First-principles data

With PBEsol, we obtain for Ta3NbCo8Ga4 [Pm-3m] a mixing energy relative to TaCo2Ga and NbCo2Ga in the Fm-3m structure of -0.281 meV per atom.
Calculations on the (101) Ba3Mg2 surface [No. 123] (slab thickness = 16.8 Å) with HSE06 yield a calculated bandgap of 0.00 eV.
Calculations on the point defect Cl_Se (site 1 of 4) in MgCd3Se2Te2 [No. 156] (1/12 substitution) with WC (remark: doubtful: it includes the strain energy of another functional's geometry) yield a ΔE_sub of 0.54 eV.
With PET-OMat-S (machine-learned potential), we obtain for MgRh3In2 [No. 164] a lowest Γ-point phonon frequency excluding acoustic modes (imaginary reported as negative) of 113.1 cm-1.
With vdW-DF3-opt2, we obtain for SrAu2Ag2 [No. 139] an electronic DOS in a window of about ±0.2 eV centered on the Fermi energy of 0.373 states/eV per atom.
Measurements on bulk AsP (alloy, Cmce) find a band gap of 0.23 eV (FTIR absorption). With optB88-vdW, we obtain for a 2D sheet of AsP [No. 10] (1 ML) a calculated direct band gap of 1.966 eV.
Calculations on the (11-20) Hf2NiCu3Al2 surface [No. 156] (slab thickness = 4.1 Å) with PBEsol yield an electronic DOS in a window of about ±0.2 eV centered on the Fermi energy of 0.732 states/eV per atom.
With r2SCAN, we obtain for the point defect Al_Ge in stannite Cu2ZnGeTe4 (1/5 substitution) a calculated occupied-unoccupied gap of 0.000 eV.